DFT results

ordered Hf0.25Ti0.75N (R-3m, #166), +2% uniaxial strain along [0001] by optB86b-vdW -> average DOS within approximately ±0.2 eV of the Fermi level 0.390 states/eV per atom
MgZnO2 (R-3m) by DFT-LDA (remark: doubtful: it includes the strain energy of another functional's geometry) -> energy per atom referenced to the Cm structure -13.66 meV atom⁻¹
anatase hafnia (I41/amd, #141) by PBE0 -> calculated VBM–CBM gap 6.87 eV; vs expt.: HfO2 (monoclinic, P21/c): band gap 5.7 eV
PbNbO3 (Pm-3m, #221), on the lattice of BaNbO3 by DFT (PBE) -> bulk elastic modulus 158 GPa
2H-copper indium oxide by DFT (PBE) (remark: without LO-TO splitting) -> maximum zone-center phonon frequency (no LO-TO splitting) 674 cm⁻¹; vs expt.: CuInO2 (3-layer polytype, R-3m): highest zone-centre phonon 678 cm⁻¹ (powder, Raman)
Pb6SeTe5 (P-3m1, #164), +2% uniaxial strain along [11-20] by GFN1-xTB (tight binding) -> energy difference ΔE with respect to the unstrained lattice 1.962 meV atom⁻¹, uniaxial stress (+ tensile, − compressive) 1.083 GPa
TaSe4 (P4/mcc, #124) by SCAN -> average DOS within approximately ±0.2 eV of the Fermi level 0.228 states/eV per atom
Mn6InGaN2 (P4/mmm, #123), -3% biaxial strain in the (001) plane by MACE-MPA-0 (machine-learned potential) -> cell volume per atom 11.3 A^3/atom
ZrSSe (P3m1, #156) by PBE+D3(BJ) -> direction-averaged hole mass mh (harmonic mean) 0.319 mₑ, G_VRH 27.49 GPa, modulus of elasticity (Hill average) 66.75 GPa, single-crystal elastic constant C11 125.3 GPa, single-crystal elastic constant C12 25.32 GPa
KLaHf2O6 (P4/mmm, #123) by DFT-LDA -> cell volume per atom 13.3 A^3/atom
cubic SZO by GW (G0W0@PBE) -> calculated VBM–CBM gap 4.83 eV
Mg4SnSiO8 (F-43m) by rigid-ion Morse (force field) -> cell volume per atom 10.8 A^3/atom
Ba2SnNbO6 (P4/mmm, #123) by DFT (PBE) -> lowest zone-center optical phonon frequency (negative if imaginary) -118.3 cm⁻¹
Y3Sc2In3N8 (Pm, #6), -1.5% uniaxial strain along [010] by DFT (PBE) -> cell volume per atom 16.4 A^3/atom
MoSeTe (P63mc), at 4 GPa by rev-vdW-DF2 -> volumetric strain -6.929 %
AlSn2VO8 (I-4, #82) by PET-MAD-S 1.6 (machine-learned potential) -> lowest zone-center optical phonon frequency (negative if imaginary) 111.6 cm⁻¹
PbMn5SeTe5 (P3m1, #156), on the lattice of PbMg5SeTe5 by DFT (PBE) -> total magnetic moment per atom 2.07 μB per atom
ordered Si0.5Ge0.5 (P-3m1, #164), +0.8% biaxial strain in the (11-20) plane by DFT (PBE) -> strain perpendicular to the (11-20) plane -0.331 %
ordered Hf0.5Zr0.5O2 (Cmmm, #65) by MACE-MPA-0 (machine-learned potential) -> energy per atom referenced to the Pmmn structure -8.73 meV atom⁻¹
Ti3CuAl2 (P2/m, #10) by MACE-MPA-0 (machine-learned potential) -> cell volume per atom 15.6 A^3/atom
rock salt strontium telluride by r2SCAN meta-GGA -> electron band mass 0.36 mₑ
Cr3Si-type triniobium aluminide by PET-OMAD-S (machine-learned potential) -> G_VRH 44.65 GPa, modulus of elasticity (Hill average) 121.0 GPa, single-crystal elastic constant C11 218.4 GPa, single-crystal elastic constant C12 99.05 GPa, single-crystal elastic constant C44 36.72 GPa, Poisson's ratio (Voigt–Reuss–Hill average) 0.355
MoCo2 (P63/mmc, #194) by DFT (PBE) -> cell volume per atom 11.9 A^3/atom
GaAlO3 (Cm) by DFT-LDA -> direction-averaged hole mass mh (harmonic mean) 3.639 mₑ